First-principles data

According to TM, Sn₂PbSi (space group No. 160) (remark: doubtful: the cell isn't fully relaxed) has a volume of 31.9 Å³ per atom. According to MACE-MPA-0 (machine-learned potential), Ba2ErBiO6 (space group Fm-3m) has a volume of 16.3 Å³ per atom. At the TM level, CuSnAsSb (space group R3m) shows a volume of 25.4 Å³ per atom. According to MS0, ZrTiNi2Ge4 (space group P4mm) (at 10 GPa) has a volume of 14.1 Å³ per atom. At the HISS level, CsScS₂ (space group No. 194) shows a volume of 25.6 Å³ per atom. At the PBEsol level, Ba₂RhVO₆ (space group No. 225) shows a volume of 12.1 Å³ per atom. According to HSE06, GaAu₂Cu₉ (space group No. 164) has a volume of 13.2 Å³ per atom. According to HSE06, Ti₃AuAl₂ (space group No. 123) has a volume of 16.2 Å³ per atom. At the r2SCAN level, MgLi₂SiTe₄ (space group No. 121) shows a volume of 30.4 Å³ per atom. According to r2SCAN, ordered CuAl₀.₅Ga₁.₅O₄ (space group No. 166) (remark: doubtful: the cells may differ in a second way, such as a distortion that only some of them made, so their differences needn't come from the stated change) has a volume of 10.1 Å³ per atom. At the HSE06+D3 level, ordered SbSeBr₀.₇₅Cl₀.₂₅ (space group No. 156) shows a volume of 29.9 Å³ per atom. At the r2SCAN+SOC level, MgAgSb (space group F-43m) shows a volume of 23.0 Å³ per atom. Experiment gives MgAgSb (I-4c2) a volume of 22.27 Å³/atom (diffraction).